{"compound": "HfZrTaN3", "space_group": "P3m1", "method": "PBE+D3(BJ)-ATM+SOC", "DOS within ~0.4 eV of E_F [states/eV per atom]": 0.358}
{"compound": "Li8IrO6", "space_group": "R-3", "system": "under 2.5 GPa", "method": "LDA", "DOS within ~0.4 eV of E_F [states/eV per atom]": 0.355, "spin polarization ratio near the Fermi energy [%]": -32.45, "highest spin moment of any atom [Bohr magnetons]": 0.563}
{"compound": "RuCo2NiSi8", "space_group": "P2/m", "system": "-0.5% biaxial strain in the (001) plane", "method": "SCAN", "DOS within ~0.4 eV of E_F [states/eV per atom]": 0.313}
{"compound": "Mo4AlS8", "space_group": "F-43m", "method": "PBEsol", "DOS within ~0.4 eV of E_F [states/eV per atom]": 0.520}
{"compound": "Nb2WMoS8", "space_group": "P3m1", "system": "(0001) in-plane biaxial strain of +2%", "method": "r²SCAN+D3(BJ)", "remark": "doubtful", "DOS within ~0.4 eV of E_F [states/eV per atom]": 0.350}
{"compound": "divanadium hydride", "space_group": "I41/amd", "system": "(001) in-plane biaxial strain of -1%", "method": "PBEsol", "DOS within ~0.4 eV of E_F [states/eV per atom]": 0.680, "average in-plane normal stress (+ tensile, − compressive) [GPa]": -4.520}
{"compound": "Cr3ZnN", "space_group": "Pm-3m", "method": "PBE", "remark": "doubtful: a missing or small moment may come from starting with too little spin, or none", "DOS within ~0.4 eV of E_F [states/eV per atom]": 1.113}
{"compound": "monoclinic cobalt diantimonide", "system": "(001)-plane biaxial strain: +3%, cell clamped out of plane", "method": "PBEsol", "DOS within ~0.4 eV of E_F [states/eV per atom]": 0.339, "energy relative to the unstrained structure [meV per atom]": 29.30, "average in-plane normal stress (+ tensile, − compressive) [GPa]": 7.474}
{"compound": "dinickel silicide", "space_group": "Pnma", "system": "uniaxial [100] strain of +3%, laterally clamped", "method": "r²SCAN", "DOS within ~0.4 eV of E_F [states/eV per atom]": 0.390}
{"compound": "SnSi7C4Ge4", "space_group": "P3m1", "method": "PBE", "DOS within ~0.4 eV of E_F [states/eV per atom]": 0.133}
{"compound": "Ti4CrMoN6", "space_group": "C2/m", "system": "+3.6% strain applied along the [100] axis", "method": "r²SCAN", "DOS within ~0.4 eV of E_F [states/eV per atom]": 0.368, "spin polarization ratio near the Fermi energy [%]": -7.39, "highest spin moment of any atom [Bohr magnetons]": 2.224}
{"compound": "PbSi5C5Sn", "space_group": "P3m1", "method": "PBE", "remark": "doubtful", "DOS within ~0.4 eV of E_F [states/eV per atom]": 0.145}
{"compound": "NbMo3S8", "space_group": "Pm", "method": "optB88-vdW", "DOS within ~0.4 eV of E_F [states/eV per atom]": 0.401}
{"compound": "CuCd3Zn2O6", "space_group": "P3m1", "method": "PBE", "DOS within ~0.4 eV of E_F [states/eV per atom]": 0.248, "spin polarization ratio near the Fermi energy [%]": -41.51, "highest spin moment of any atom [Bohr magnetons]": 0.483}
{"compound": "spinel GeFe2O4", "method": "r²SCAN", "DOS within ~0.4 eV of E_F [states/eV per atom]": 0.380, "spin polarization ratio near the Fermi energy [%]": -98.49, "highest spin moment of any atom [Bohr magnetons]": 3.631, "measured": "ordered moment = 3 μB (for Fe, give or take 0.1, in a non-coplanar order with six propagation vectors, by neutron diffraction, on a single crystal)"}
{"compound": "manganese diselenide", "space_group": "Pa-3", "system": "ferromagnetically ordered", "method": "PBE", "DOS within ~0.4 eV of E_F [states/eV per atom]": 0.646, "spin polarization ratio near the Fermi energy [%]": -76.48, "highest spin moment of any atom [Bohr magnetons]": 1.173, "measured": "MnSe2 (cubic, Pa-3): ordered moment = 5 μB (for Mn, 4.2 K)"}